First-principles data

In experiments on ZnSe (F-43m), the volume is 22.55 Å³/atom (diffraction).
Q: What does optB86b-vdW give for zinc-blende ZnSe (space group F4̄3m)?
A: The volume is 23 Å³ per atom.

Measurements on Fe2SiO4 (Pnma) find an ordered moment of 3.9 μB (olivine, for Fe, Fe II site, neutron diffraction).
Task: estimate the r²SCAN+D4 result for alpha-iron orthosilicate.
Answer: spin moment of Fe 3.41 μB

Task: estimate the B3LYP result for xenotime YPO4 (space group I41/amd).
Answer: highest phonon at Γ with LO-TO splitting 1176 cm⁻¹

In the lab, AgIO3 (Pca21) shows a formation enthalpy of -42.02 kcal/mol (298 K).
Q: What does r²SCAN+rVV10 give for silver iodate (space group Pca2₁)?
A: The formation energy is -0.4 eV per atom.